BaCoP2O7 (P-1): calculated and measured properties

Volume
- calculated, r2SCAN+U: 13.12 Å³/atom
- calculated, PBE+U: 13.7 Å³/atom
- expt.: 12.73 Å³/atom (diffraction)